Simulation summary

- WPtTe4, sheet: MS2 density of states within about 0.2 eV of the Fermi level 0.768 states/eV per atom
- ZnCdS2 [P3m1], +2% [0001] uniaxial strain: HSE06@PBE theoretical smallest direct gap 2.313 eV
- TiHfGe2 [R-3m]: PET-OMat-S (machine-learned potential) shear modulus (Hill average) 33.50 GPa, Young's modulus (Hill average) 90.92 GPa, elastic constant C11 155.1 GPa, elastic constant C12 70.50 GPa, elastic constant C13 95.66 GPa, elastic constant C33 121.1 GPa
- PbCuKN2 [P-4m2]: DFT (PBEsol) (remark: doubtful: it includes the strain energy of another functional's geometry) formation energy 0.70 eV/atom
- 4H-stannic sulfide [P63mc]: DFT-LDA volume 21.5 Å³/atom
- Zn2Cd2STe3 [Cm]: DFT (PBEsol) theoretical smallest direct gap 0.481 eV
- VCaS3 [P4mm], spin-restricted: DFT (PBE) volume 22.6 Å³/atom
- AlPdZrHf [F-43m]: DFT (PBEsol) volume 17.9 Å³/atom
- NaLi4F5 [I4/mmm], shear strain of +1.12% between the [001] and [100] directions: vdW-DF-cx energy relative to the unstrained cell 0.172 meV/atom, shear stress 0.502 GPa
- LaAl4 [I4/mmm], on the lattice of SrAl4: DFT (PBEsol) density of states within about 0.2 eV of the Fermi level 0.520 states/eV per atom
- ZrHfSrEuO6 [F-43m]: DFT (PBE) largest spin moment on one atom 6.660 μB
- R8 Si [R-3], -0.5% uniaxial strain along [0001]: SCC-DFTB (tight binding) (remark: without LO-TO splitting) highest zone-center phonon frequency 485 cm-1; vs lab value: unstrained Si (diamond cubic, Fd-3m): highest zone-centre phonon 520 cm⁻¹ (single crystal, micro-Raman)